Simulation summary

Within HSE, Nb$_3$W (Pm$\bar{3}$n) is found to have a mean atomic volume of 17.6 Å^3/atom.

MoPdNi$_2$Ge$_2$ (P4mm) (-0.5% strain applied along the [001] axis) was studied in GGA-PBEsol, where its mean atomic volume equals 13.3 Å^3/atom.

GeNH$_6$F (R3m) was studied in r2SCAN+D3(BJ)+SOC, where its mean atomic volume equals 10.1 Å^3/atom.

Within SevenNet-0 (machine-learned potential), Y$_6$C$_2$NO$_3$ (C2/m) (P = 6 GPa) is found to have a mean atomic volume of 14.6 Å^3/atom.

MgScZr (I4mm) was studied in LDA+SOC, where its mean atomic volume equals 21.7 Å^3/atom.

Within GGA-PBEsol, LiBiS$_2$ (R$\bar{3}$m) is found to have a mean atomic volume of 27.4 Å^3/atom.

1T-hafnium disulfide (P$\bar{3}$m1) was studied in r2SCAN+D3(BJ), where its mean atomic volume equals 22.4 Å^3/atom.

Within GGA-PBEsol, NiAs-type AuSn is found to have a mean atomic volume of 22.5 Å^3/atom. Measurements on it find a volume of 22.35 Å³/atom (diffraction).